r²SCAN run on triclinic GaSbSSe3 in P1 (remark: without LO-TO splitting) finished: highest zone-center phonon frequency = 348 cm-1
PET-MAD-S 1.6 (machine-learned potential) run on tetragonal WPt2 in I4/mmm (remark: without LO-TO splitting) finished: highest zone-center phonon frequency = 204 cm-1
r²SCAN run on monoclinic KLaTi2O6 in C2/m, under uniaxial strain of +1% in the [010] direction (remark: without LO-TO splitting) finished: highest zone-center phonon frequency = 836 cm-1
r²SCAN run on ScSnIO6 in P312, -1.2% biaxial strain in the (0001) plane (remark: without LO-TO splitting) finished: highest zone-center phonon frequency = 657 cm-1
SevenNet-0 (machine-learned potential) run on rhombohedral In3Al2AsSb4 in R3m, (10-10) plane strained biaxially by -1% (remark: without LO-TO splitting) finished: highest zone-center phonon frequency = 302 cm-1
rev-vdW-DF2 run on Ru, under uniaxial strain of +2% in the [1-100] direction (remark: without LO-TO splitting) finished: highest zone-center phonon frequency = 260 cm-1
r²SCAN run on rhombohedral AuBiS2 in R-3m, (0001) plane strained biaxially by +0.75% (remark: without LO-TO splitting) finished: highest zone-center phonon frequency = 390 cm-1
MACE-MPA-0 (machine-learned potential) run on orthorhombic SrLaIr in Cmcm, same cell size and shape as SrLaCo (remark: without LO-TO splitting) finished: highest zone-center phonon frequency = 125 cm-1
GGA-PBEsol run on tetragonal Hg4SnSe5 in I4/mmm (remark: without LO-TO splitting) finished: highest zone-center phonon frequency = 158 cm-1
PET-MAD-S 1.6 (machine-learned potential) run on monoclinic Mg6S2Te3Se in Cm (remark: without LO-TO splitting) finished: highest zone-center phonon frequency = 362 cm-1
MACE-MPA-0 (machine-learned potential) run on TaB in Cmcm (remark: without LO-TO splitting) finished: highest zone-center phonon frequency = 570 cm-1
GGA-PBEsol run on tetragonal Sc3NiIn2 in P4/mmm (remark: without LO-TO splitting) finished: highest zone-center phonon frequency = 260 cm-1
GGA-PBEsol run on trigonal BaHfV2O8 in P-3m1, (10-10) plane strained biaxially by -1% (remark: without LO-TO splitting) finished: highest zone-center phonon frequency = 977 cm-1
r²SCAN run on BiCrF6 in R-3 (remark: without LO-TO splitting) finished: highest zone-center phonon frequency = 577 cm-1
GGA-PBEsol run on tetragonal EuFeGe3 in I4mm (remark: without LO-TO splitting) finished: highest zone-center phonon frequency = 332 cm-1
LDA run on tetragonal AgInSe2 (remark: without LO-TO splitting) finished: highest zone-center phonon frequency = 211 cm-1; vs experiment: highest zone-centre phonon = 219 cm⁻¹ (single crystal, polarised far-infrared reflectivity at room temperature)